Computed values

- MgLi2SiTe4 (space group I-42m), under uniaxial strain of +1% in the [100] direction: r2SCAN meta-GGA lattice constant c 12.58 Å, density 3.933 g/cm³, mean distance to the nearest neighbour 2.619 Å, shortest distance from Li to its first shell of neighbours 2.731 Å, longest distance from Li to its first shell of neighbours 2.733 Å, mean transverse strain -0.398 %
- K2ZnGeCl6 (space group R3): r2SCAN meta-GGA (remark: doubtful: two programs disagree under PBEsol) lattice constant c 21.11 Å
- NiAs-type scandium monotelluride, under uniaxial strain of +1% in the [1-100] direction: r2SCAN meta-GGA lattice constant c 6.887 Å, density 5.561 g/cm³, mean distance to the nearest neighbour 2.952 Å, shortest distance from Sc to its first shell of neighbours 2.952 Å, longest distance from Sc to its first shell of neighbours 2.958 Å, mean transverse strain -0.271 % [lab value: unstrained ScTe (NiAs type, P63/mmc): a = 4.12, c = 6.748 Å; unstrained ScTe (hexagonal, P63/mmc): density = 5.65 g/cm³ (298 K)]
- trigonal barium silicide (space group P-3m1), +1.5% equibiaxial strain in (10-10): r2SCAN meta-GGA lattice constant c 5.459 Å, density 4.107 g/cm³, mean distance to the nearest neighbour 2.739 Å, shortest distance from Ba to its first shell of neighbours 3.332 Å, longest distance from Ba to its first shell of neighbours 3.340 Å, strain normal to the (10-10) plane -0.939 % [lab value: BaSi2 (high-pressure form, EuGe2 type, P-3m1): density = 4.26 g/cm³; unstrained BaSi2 (P-3m1): a = 4.065, c = 5.347 Å (polycrystal, powder XRD)]